First-principles data

- O6 Pb2 Ru1 in P4$_2$/mnm, #136: r2SCAN Wulff-averaged surface energy 0.55 J/m^2, flatness of the minimum-surface-energy crystal shape 1
- Ni5Si3 in Pbam: r2SCAN formation energy from the elements -0.46 eV per atom
- indium gallium zinc oxide in R3m, #160, neutral missing oxygen atom: r2SCAN change in net spin moment caused by a single vacancy 0.00 Bohr magnetons
- Ca3 Cd1 S4 in Pm$\bar{3}$m, #221, (100) face: r2SCAN γ$_{surf}$ 0.42 J/m^2
- Cd1 O2 Pb1 in C2/c, #15: r2SCAN net magnetization 0.00 μB per atom
- potassium pyrosulfate in C2/c, #15, (001) face: r2SCAN γ$_{surf}$ 0.25 J/m^2
- Na$_2$Si$_{25}$C$_{24}$H$_{15}$I in P1, #1: r2SCAN volume 12.3 Å^3/atom
- Ba4 Ga3 O12 Tc1 in Im$\bar{3}$m, #229: r2SCAN net magnetization 0.00 μB per atom
- Gd8 O32 Rh1 Ta7 in C2, #5: r2SCAN incompressibility 158 GPa
- Co1 Sc1 in Pm$\bar{3}$m, #221, (211) face: r2SCAN WF 3.37 eV
- Rb4Bi2Si2O7(CO3)2 in C2, (001) surface, against: Si: r2SCAN+rVV10 ionization potential (semilocal DFT) 4.42 eV, EA (semi-local DFT) 0.28 eV
- Hg1 Mg2 Se5 Zn2 in I$\bar{4}$m2, #119: r2SCAN+rVV10 formation energy from the elements -0.94 eV per atom
- Ba1 Mo3 N6 in P$\bar{6}$2m, #189, (11$\bar{2}$2) face: r2SCAN (remark: perhaps lowered by a distortion) γ$_{surf}$ 0.42 J/m^2
- Hf8 N1 in P$\bar{3}$m1, #164, (0001) face: r2SCAN γ$_{surf}$ 2.18 J/m^2
- Ag1 B3 La2 Na2 O9 in Ima2, #46: r2SCAN G 43 GPa, tensile modulus 111 GPa
- Al5 Li1 Sb4 Te2 in C2, #5: r2SCAN net magnetization 0.00 μB per atom
- Co1 Ge1 Mn1 Ni1 in P4/nmm, #129: r2SCAN D$_{calc}$ 8.60 g/cm^3, energy relative to competing phases 1 meV/atom, crystal binding energy relative to isolated atoms 4.43 eV per atom, total DOS at the Fermi energy 0.33 per eV per atom
- As4 Ba4 Sn1 in P4$_2$/nmc, #137: r2SCAN+rVV10 G 19 GPa, tensile modulus 50 GPa
- BeGa2SiN4 in Pna21: r2SCAN D$_{calc}$ 4.95 g/cm^3, energy relative to competing phases 29 meV/atom, crystal binding energy relative to isolated atoms 5.16 eV per atom
- Ba1 Ni1 O2 in Pnma, #62: HSE06 calculated energy band gap 3.16 eV
- Li13 N28 W15 in R$\bar{3}$, #148: r2SCAN formation energy from the elements -0.66 eV per atom
- CsIn2Te4 in C2/m: r2SCAN+rVV10 formation energy from the elements -0.63 eV per atom
- Cs1 La1 O2 in R$\bar{3}$m, #166, (10$\bar{1}$7) face: r2SCAN+rVV10 γ$_{surf}$ 0.58 J/m^2
- Ga1 Nb3 in P4/mmm, #123: r2SCAN volume 17.2 Å^3/atom [expt.: Ga1 Nb3 (Pm-3n): volume 17.21 Å³/atom (diffraction)]